Simulation summary

At the vdW-DF-cx level, TaWN [P3m1] shows a volume of 13 Å^3/atom.
According to LDA, TiHfCP [P4/mmm] has a volume of 14 Å^3/atom.
According to PET-MAD-S 1.6 (machine-learned potential), MoH2 [Fm-3m] has a volume of 7 Å^3/atom.
At the PET-OMAD-S (machine-learned potential) level, Ca2ZnN2 [I4/mmm] shows a volume of 16 Å^3/atom. Experiment gives it a volume of 16.26 Å³/atom (diffraction).
At the PET-OMAD-S (machine-learned potential) level, YAl2Si2 [P-3m1] shows a volume of 20 Å^3/atom. In the lab, it shows a volume of 20.06 Å³/atom (diffraction).
At the PBEsol level, InB3N4 [P-43m] shows a volume of 8 Å^3/atom.
At the GFN1-xTB (tight binding) level, SnSi3 [Fmm2] shows a volume of 25 Å^3/atom.
According to PET-OMat-S (machine-learned potential), Pd [Fm-3m] (-1.2% uniaxial deformation along [001]) has a volume of 15 Å^3/atom. In the lab, unstrained Pd (Fm-3m) shows a volume of 14.71 Å³/atom (diffraction).
According to PBEsol, WC-type MoC has a volume of 10 Å^3/atom.
At the LDA level, A15 Ti3Pt shows a volume of 15 Å^3/atom. In experiments on Ti3Pt (Pm-3n), the volume is 15.91 Å³/atom (diffraction).
At the PBEsol level, beta-Li3Sb (+1% uniaxial deformation along [111]) shows a volume of 17 Å^3/atom. As measured, unstrained Li3Sb (Fm-3m) has a volume of 17.64 Å³/atom (diffraction).
At the LDA level, zinc-blende AlAs (+1.5% uniaxial deformation along [110]) shows a volume of 23 Å^3/atom. In experiments on unstrained AlAs (F-43m), the volume is 22.67 Å³/atom (diffraction).
According to PBEsol, AlB2-type MoB2 has a volume of 9 Å^3/atom. In experiments on it, the volume is 8.36 Å³/atom (diffraction).
At the PBEsol level, altaite (PbTe) shows a volume of 33 Å^3/atom. As measured, it has a volume of 29.18 Å³/atom (diffraction).
At the LDA level, L1₁-ordered PtCu shows a volume of 13 Å^3/atom.
According to LAK, cubic perovskite KTaO3 (biaxially strained by +1% in the (001) plane) has a volume of 13 Å^3/atom. When unstrained KTaO3 (Pm-3m) is measured, the volume is 12.69 Å³/atom (298 K, diffraction).